Computed values

rMS-RPBEl gives Mg2LaYZn4In2 in C222 a volume of 22 Å³ per atom.
HSE predicts that VNbP2 in Pmc2_1 has a volume of 14 Å³ per atom.
r2SCAN+SOC predicts that Ag4SrAs2 in R-3m has a volume of 21 Å³ per atom.
HSE predicts that Rb3TeH in Pm-3m has a calculated band gap of 3.4 eV.
HSE predicts that AuCuZn4 in C2/m has a calculated band gap of 0.0 eV.
HSE12s gives Ru2NiAl3 in P-3m1 (at 2.5 GPa) a volume of 12 Å³ per atom.
GGA-PBEsol gives Mn3FeRh2 in P4/mmm a density of states within about 0.2 eV of the Fermi level of 0.809 states/eV per atom, a spin polarisation near the Fermi level of 73.20 %, a shear modulus (Hill average) of 103.2 GPa, a Young's modulus (Hill average) of 266.8 GPa, an elastic constant C11 of 298.3 GPa and an elastic constant C12 of 168.0 GPa.
BEEF-vdW gives Sr2ZnCuO4 in Amm2 a net moment of 0.1 μB per atom.
DD-RSH-CAM gives CaSnN2 in I-42d a calculated smallest direct gap of 2.657 eV. Measurements on CaSnN2 (R-3m) find a band gap of 2.3 eV (UV-vis diffuse reflectance).
r2SCAN50 predicts that CsAu3Te2 in P-3m1 has a calculated smallest direct gap of 5.336 eV.
PET-OMAD-S (machine-learned potential) predicts that CsRbLiRhBr6 in P3m1 (+1.5% isotropic strain within the (11-20) plane) has a volume of 31 Å³ per atom.
DD-RSH-CAM gives Ga2AlN3 in P3m1 (+3% strain along [0001], no Poisson relaxation) a calculated band gap of 3.8 eV. In the lab, Ga2AlN3 (alloy, P63mc) shows a band gap of 4.09 eV (film, photoluminescence peak).
DFT-LDA predicts that Ni2CuSn in I4/mmm (+2% biaxial strain in the (001) plane) has a density of states within about 0.2 eV of the Fermi level of 0.590 states/eV per atom, a mean Fermi velocity of 5.132 10⁵ m/s, an energy relative to the unstrained cell of 2.632 meV/atom and a mean in-plane stress, positive in tension of 1.042 GPa.
MACE-MPA-0 (machine-learned potential) gives TaGe2 in I4/mmm a volume of 17 Å³ per atom. In the lab, TaGe2 (P6222) shows a volume of 15.79 Å³/atom (diffraction).
PBE0 predicts that NiGa2S4 in C2/m (-3% strain applied along the [010] axis) has a largest spin moment on one atom of 1.551 μB.
HSE predicts that PdCd in Pm-3m (on the lattice of PdIn) (remark: doubtful) has a mean Fermi velocity of 8.738 10⁵ m/s.
PET-OMat-S (machine-learned potential) predicts that Zn3Sn in R-3m has an energy of formation of 0.1 eV per atom.
optB86b-vdW predicts that Al5As4Sb in R3m (remark: doubtful: it includes the strain energy of another functional's geometry) has an energy of formation of -0.4 eV per atom.
r²SCAN predicts that CoNi2Ga in P4/mmm has a net moment of 0.5 μB per atom.
DFT-LDA predicts that PdCuAsO in P4/nmm has a volume of 16 Å³ per atom.
HSE gives β-SrCN2 in R-3m a calculated band gap of 4.4 eV.
HSE gives BaMnN3 in Cmcm a calculated band gap of 0.0 eV.
SevenNet-l3i5 (machine-learned potential) gives K2PBr5 in I4mm an elastic constant C44 of 4.67 GPa, a Poisson's ratio (Hill average) of 0.270, a longitudinal speed of sound in a polycrystal of 2.255 km/s, a transverse speed of sound in a polycrystal of 1.265 km/s and an elastic Debye temperature of 127.5 K.
PET-OMat-S (machine-learned potential) gives Ba2CaPbS4 in P2/m a lowest optical phonon at the zone centre (negative if imaginary) of 42.36 cm⁻¹.
HSE predicts that LaCuP in P63/mmc has a calculated band gap of 0.0 eV.
MS-PBEl gives Sn3PtS7Te in R3m an energy of formation of -0.3 eV per atom.
optB86b-vdW gives WPtNi in I4mm a density of states within about 0.2 eV of the Fermi level of 0.900 states/eV per atom, a mean Fermi velocity of 3.647 10⁵ m/s, a Drude plasma energy (mean over directions) of 5.692 eV, a Drude plasma energy (in the basal plane) of 6.198 eV, a Drude plasma energy (along c) of 4.514 eV and a resistivity times mean free path, ρλ (mean over directions) of 7.328 10⁻¹⁶ Ω m².
HSE gives LaCoIrGe2 in I-4m2 an elastic constant C33 of 192.1 GPa, an elastic constant C44 of 102.0 GPa, a Poisson's ratio (Hill average) of 0.227, a longitudinal speed of sound in a polycrystal of 5.042 km/s, a transverse speed of sound in a polycrystal of 2.995 km/s and an elastic Debye temperature of 378.4 K.
DFT-LDA gives AuSnSb in F-43m (remark: without LO-TO splitting) a top optical phonon of 103 cm⁻¹.
WC gives NaC2N2Br in C2/m an energy of formation of 0.2 eV per atom.
r²SCAN gives HfGaAl in Pmma a volume of 17 Å³ per atom.
HSE gives SrCu2SiS4 in I-42m (+3.6% biaxial strain in the (001) plane, other dimensions held) a calculated smallest direct gap of 2.627 eV, an energy relative to the unstrained cell of 24.31 meV/atom and a mean in-plane stress, positive in tension of 4.911 GPa. Experiment gives unstrained SrCu2SiS4 (P31) a smallest direct gap of 3.4 eV (powder, diffuse reflectance).